- Be4 O7 Te1 (F-43m, #216), pressure: 3 GPa: PBE0@PBE calculated smallest valence-to-conduction band gap at the same k-point 4.149 eV
- KAlHf2O6 (Amm2): r2SCAN meta-GGA formation energy -3.1 eV per atom
- ScTaO4 (P-4m2), on the lattice of YTaO4: revPBE calculated band gap 2.6 eV
- SiBr4 (P21/c): DFT-LDA calculated smallest valence-to-conduction band gap at the same k-point 3.900 eV
- Ba2FeNbO6 (P4/mmm), started as Amm2: GGA-PBEsol average volume per atom 13 Å³ per atom
- Al1 La2 O6 Ru1 (Fm-3m, #225): MACE-MPA-0 (machine-learned potential) modulus of rigidity (Hill average) 60.39 GPa, aggregate Young's modulus Y (VRH) 164.0 GPa, stiffness matrix element C11 321.2 GPa, stiffness matrix element C12 127.4 GPa, stiffness matrix element C44 43.57 GPa
- ordered TiSi0.5Ge0.5 (P21/m, #11), +1% biaxial strain parallel to (001): GGA-PBEsol near-Fermi-level density of states (DOS, window half-width ≈ 0.4 eV) 0.455 states/eV per atom, total energy per atom referenced to zero strain 2.486 meV/atom, avg. in-plane stress (+ = tension) 2.550 GPa
- ordered W0.25Mo0.75S2 (Pmm2, #25): GFN1-xTB (tight binding) (remark: doubtful: it relaxed to a cell whose proportions differ from the given one's by over 8%) average volume per atom 18 Å³ per atom
- NiSi (Pmmn), +2.4% uniaxial strain along [010], other dimensions held: MACE-MPA-0 (machine-learned potential) (remark: doubtful: it relaxed to a cell whose proportions differ from the given one's by over 8%; without LO-TO splitting) highest phonon wavenumber at q = 0 (without LO–TO splitting) 341 cm⁻¹; vs measured: NiSi (Pnma): highest zone-centre phonon = 398 cm⁻¹ (film, Raman scattering at room temperature)
- Sn1 Ti2 (P63/mmc, #194): revTPSS average volume per atom 18 Å³ per atom; vs measured: volume = 17.81 Å³/atom (diffraction)
- Ta1 Zn2 (P63/mmc, #194): TPSS (remark: doubtful) near-Fermi-level density of states (DOS, window half-width ≈ 0.4 eV) 0.504 states/eV per atom
- Hf1 Li8 O6 (R-3, #148), pressure: 6 GPa: GGA-PBEsol relative volume change -5.124 %